DFT results

B2 CoFe, -3% uniaxial strain along [110] | CHGNet 0.3.0 (machine-learned potential) | volume 11.4 Å³ per atom [expt.: unstrained CoFe (Pm-3m): volume = 11.66 Å³/atom (diffraction)]